Calculated properties

Task: estimate the r2SCAN result for TiTaC2 in R-3m.
Answer: volume 11 Å³/atom

Task: estimate the HSE06 result for Sr2V3O9 in Cc.
Answer: volume 13 Å³/atom

Task: estimate the r2SCAN result for trigonal B3Ga2 in P-3m1.
Answer: volume 14 Å³/atom

Q: What does r²SCAN+rVV10 give for rhombohedral GaSbSeSi in R3m?
A: The volume is 27 Å³/atom.

Task: estimate the r²SCAN+rVV10 result for orthorhombic NbO5V in Pnma.
Answer: volume 16 Å³/atom

Task: estimate the r²SCAN+rVV10 result for monoclinic Ag3NbS5Zr in Cm.
Answer: volume 20 Å³/atom

Task: estimate the r2SCAN result for Y7Ge in P21/c.
Answer: volume 31 Å³/atom

Q: What does r²SCAN+rVV10 give for monoclinic O7PTmW in P21/c?
A: The volume is 13 Å³/atom.

Q: What does r²SCAN+U give for triclinic NbO6V2 in P-1?
A: The volume is 12 Å³/atom.

Task: estimate the r2SCAN result for monoclinic IrLaO5Y in C2/m (without spin polarization).
Answer: volume 14 Å³/atom

Task: estimate the r2SCAN result for triclinic CrFeLaMnN4 in P1 (without spin polarization).
Answer: volume 12 Å³/atom

Task: estimate the r2SCAN result for α-Ge.
Answer: volume 23 Å³/atom
In experiments on it, the volume is 22.64 Å³/atom (298 K, diffraction).

Q: What does r2SCAN give for tetragonal BeMgTe4Zn2 in I-4?
A: The volume is 28 Å³/atom.

Task: estimate the PBEsol result for trigonal FeMn2V3 in P-3m1.
Answer: volume 11 Å³/atom

Q: What does r2SCAN give for triclinic O7Se2Zn2 in P1?
A: The volume is 14 Å³/atom.

Q: What does r2SCAN give for trigonal AlNZn in P3m1?
A: The volume is 13 Å³/atom.

Task: estimate the r2SCAN result for BeB4O6(OH)2 in P21.
Answer: volume 7 Å³/atom

Task: estimate the r2SCAN result for BeGa2GeN4 in Pc.
Answer: volume 10 Å³/atom

Task: estimate the r²SCAN+rVV10 result for monoclinic F8RuZr in P21/c.
Answer: volume 12 Å³/atom

Q: What does r2SCAN give for monoclinic NbO6SrV in C2/c?
A: The volume is 14 Å³/atom.

Task: estimate the HSE06 result for triclinic AsCaK8O24ReSrW4 in P1.
Answer: volume 17 Å³/atom

Q: What does r2SCAN give for CaSc5Mn3 in P21/m?
A: The volume is 23 Å³/atom.

Q: What does r2SCAN give for ScTeI7 in P-1?
A: The volume is 43 Å³/atom.

Task: estimate the r2SCAN result for tetragonal N2ZnZr in I41/amd.
Answer: volume 12 Å³/atom